DFT results

RbFe2F7 (space group Pmc21) (transition: Néel) was studied in r²SCAN+U fit to orders, Monte Carlo, where its Néel temperature from energy mapping equals 262 K. Within r²SCAN+rVV10, Ca5SiSb2 (space group Pnma) is found to have a crystal density of 3.27 g cm⁻³, a decomposition energy (negative if stable) of 9 meV atom⁻¹ and an atomisation energy per atom of 3.68 eV per atom. Within DFT-r2SCAN, MgSiO2(OH)2 (space group Pm) is found to have a volume per atom of 7.2 A^3/atom. Li2Mn(SO4)F2 (space group P-1) (element: Li) was studied in DFT-r2SCAN, where its mean binding energy of lithium in the compound equals 4.51 eV per atom, its average voltage for complete lithium deintercalation equals 4.51 V, its volume expansion on Li insertion, relative to the empty host equals 15.9 %, its ΔE vs. competing phases (all Li extracted) equals 94 meV atom⁻¹ and its cathode specific energy vs. Li metal equals 1191 Wh/kg. Within DFT-r2SCAN, MoAl5B2C2 (space group P-6m2) (no spin) is found to have a shear elastic modulus of 105 GPa and an elastic modulus (E) of 261 GPa. CeMnSi2 (space group Cmcm) was studied in DFT-r2SCAN, where its crystal density equals 5.59 g cm⁻³, its decomposition energy (negative if stable) equals -21 meV atom⁻¹, its atomisation energy per atom equals 4.79 eV per atom and its N(EF) equals 0.70 per eV per atom. BaAlBO4 (space group P63) (start: r²SCAN) was studied in GW (G0W0@r²SCAN), where its computed E_gap equals 7.23 eV. ScCrO2(OH)2 (space group Fdd2) was studied in DFT-HSE06, where its maximum local moment m_max equals 2.48 μ_B, its saturation magnetization equals 0.00 T and its FM stabilisation energy against the most favourable competing order equals -4 meV per magnetic atom. CsCu3S4 (space group P6/mmm) was studied in r²SCAN+rVV10 (remark: the magnetic order is undecided), where its maximum local moment m_max equals 0.22 μ_B, its saturation magnetization equals 0.00 T, its abs(P(EF)) equals 0.0 % and its FM stabilisation energy against the most favourable competing order equals -4 meV per magnetic atom. Within DFT-HSE06, RbCuC2 (space group P4/mmm) is found to have a volume per atom of 25.6 A^3/atom. In experiments on it, the volume is 24.47 Å³/atom (diffraction). Within an optimally tuned hybrid, BeSO4 (space group I-4) is found to have a computed E_gap of 11.61 eV. Within DFT-r2SCAN, Cs2Co2O5 (space group P63) is found to have a crystal density of 3.73 g cm⁻³, a decomposition energy (negative if stable) of 78 meV atom⁻¹ and an atomisation energy per atom of 4.11 eV per atom. Within DFT-r2SCAN, AgCrTiS4 (space group P2/m) is found to have a crystal density of 4.18 g cm⁻³, a decomposition energy (negative if stable) of 13 meV atom⁻¹ and an atomisation energy per atom of 4.32 eV per atom. Ba2CrPaO6 (space group Fm-3m) was studied in DFT-r2SCAN, where its maximum local moment m_max equals 2.41 μ_B, its saturation magnetization equals 0.00 T and its FM stabilisation energy against the most favourable competing order equals -9 meV per magnetic atom. Within DFT-PBE, MgZrN2 (space group I41/amd) is found to have a crystal density of 5.15 g cm⁻³, a decomposition energy (negative if stable) of -158 meV atom⁻¹ and an atomisation energy per atom of 5.92 eV per atom. Within DFT-PBE, Bi2Te (space group P-3m1) is found to have a computed E_gap of 0.00 eV.